{"formula": "NaYBi(100) slab", "sg": "I4/mmm, #139", "case": "7.2 Å thick", "xc": "DFT (PBEsol)", "average DOS within approximately ±0.2 eV of the Fermi level [states/eV per atom]": 0.896}
{"formula": "CrAl5", "sg": "P6322, #182", "xc": "TPSS", "average DOS within approximately ±0.4 eV of the Fermi level [states/eV per atom]": 0.317}
{"formula": "MoSi2-type HfPd2", "case": "neutral vacant Hf site (VHf), 27-atom supercell at +2.4% (001) epitaxial strain", "xc": "revPBE", "average DOS within approximately ±0.4 eV of the Fermi level [states/eV per atom]": 0.610}
{"formula": "In3PAs2(11-20) slab", "sg": "P3m1, #156", "case": "8.6 Å thick", "xc": "DFT (LDA)", "calculated lowest direct bandgap [eV]": 0.798, "lab value": "bulk In3PAs2 (alloy, F-43m): band gap 0.7 eV (0 K, transmission edge and photoluminescence)"}
{"formula": "CdHg5SeS5", "sg": "Pm, #6", "xc": "DFT (PBE)", "mixing enthalpy with respect to Pm CdHg5S6 and Pm CdHg5Se6 [meV/atom]": 7.178}
{"formula": "hexagonal ReB2", "xc": "DFT (PBE)", "length of lattice vector a [angstrom]": 2.912, "c [angstrom]": 7.490, "density [g cm⁻³]": 12.55, "mean distance to the closest neighbouring atom [angstrom]": 1.961, "min. internuclear distance [angstrom]": 1.827, "lab value": "a = 2.899, c = 7.493 Å (synchrotron powder XRD), density 12.68 g/cm³ (hexagonal, theoretical density from lattice)"}
{"formula": "24H-CdI2", "sg": "P3m1, #156", "case": "two-dimensional structure, 3 ML", "xc": "PBE+D3(BJ)", "orientationally averaged effective hole mass (harmonic average) [m_e]": 0.608}
{"formula": "SrAlGe", "sg": "P-6m2", "xc": "DFT (PBEsol)", "volume [Å3/atom]": 24.7}
{"formula": "Si3CGe2", "sg": "P3m1, #156", "case": "neutral vacant Ge site (VGe) (site 2 of 2), cell size N_atoms = 24", "xc": "GFN1-xTB (tight binding)", "average DOS within approximately ±0.4 eV of the Fermi level [states/eV per atom]": 0.304}
{"formula": "GaAl", "case": "(10-10) film, about 8 Å thick ({211} on the underlying cubic axes), with Zn for the outermost Al", "xc": "DFT (PBEsol)", "calculated Eg [eV]": 0.00}
{"formula": "TiWAl6", "sg": "P4/mmm, #123", "case": "neutral W-on-Ti antisite defect (WTi), cell size N_atoms = 32", "xc": "DFT (PBE)", "average DOS within approximately ±0.4 eV of the Fermi level [states/eV per atom]": 0.358}
{"formula": "SiTiN2", "sg": "R-3m, #166", "case": "Mn-for-Ti substitution (MnTi), 1 in every 7 substituted", "xc": "DFT (PBE)", "substitution energy E_sub [eV]": 2.37}
{"formula": "CrF3", "sg": "R-3c, #167", "xc": "DFT (PBEsol)", "maximum local spin moment [μ_B]": 2.819, "lab value": "ordered moment 3 μB (for Cr, 4.2 K)"}
{"formula": "TlAlPAs(11-20) slab", "sg": "P3m1, #156", "case": "12.3 Å thick", "xc": "PET-OMAD-S (machine-learned potential)", "surface energy [J/m^2]": 0.42}
{"formula": "Ti2CGe MAX phase", "case": "neutral vacant C site (VC), cell size N_atoms = 32", "xc": "DFT (r2SCAN)", "average DOS within approximately ±0.4 eV of the Fermi level [states/eV per atom]": 0.472}
{"formula": "SrAl2Si2", "sg": "P-3m1", "case": "neutral Sr-on-Al antisite, 45-atom cell", "xc": "DFT (r2SCAN)", "average DOS within approximately ±0.4 eV of the Fermi level [states/eV per atom]": 0.141}
{"formula": "wurtzite BeO", "sg": "P63mc", "case": "(10-10) surface, 7.0 Å film", "xc": "HSE06@PBE", "calculated Eg [eV]": 7.26, "lab value": "bulk BeO (wurtzite, P63mc): band gap 10.59 eV"}
{"formula": "calcite-type InBO3", "xc": "DFT (PBE)", "calculated widest band gap in the vicinity of the Fermi level [eV]": 2.635, "calculated HOMO-LUMO energy gap ΔEHL [eV]": 2.635, "lab value": "band gap 5.4 eV (powder)"}
{"formula": "SnGe4STe4(11-20) slab", "sg": "R3m, #160", "case": "4.2 Å thick", "xc": "DFT (r2SCAN)", "electron affinity χ [eV]": 3.88}
{"formula": "RuS2", "sg": "Pnnm", "case": "(100) surface, 11.3 Å film", "xc": "hybrid DFT (HSE06)", "work function [eV]": 5.24}
{"formula": "TiNi2Al3", "sg": "P-3m1, #164", "xc": "DFT (LDA)", "remark": "doubtful: it includes the strain energy of another functional's geometry", "formation enthalpy [eV per atom]": -0.29}
{"formula": "Mg3ZnO4", "sg": "R-3m, #166", "case": "neutral vacant Mg site (VMg) (site 2 of 2), cell size N_atoms = 32", "xc": "DFT (PBE)", "cell spin magnetic moment [μ_B]": 1.974, "maximum local spin moment [μ_B]": 0.195}
{"formula": "NaLi5ZnGa2", "sg": "Cm", "xc": "PET-OMat-S (machine-learned potential)", "remark": "doubtful", "volume [Å3/atom]": 19.2}
{"formula": "MgZnO2", "sg": "R-3m", "case": "under -1.5% of biaxial strain in the (0001) plane ({111} on the underlying cubic axes)", "xc": "HSE06+D3(BJ)-ATM", "calculated widest band gap in the vicinity of the Fermi level [eV]": 4.577, "calculated HOMO-LUMO energy gap ΔEHL [eV]": 4.577, "lab value": "Mg0.5Zn0.5O (alloy): band gap 4.5 eV (film, metastable solid solution)"}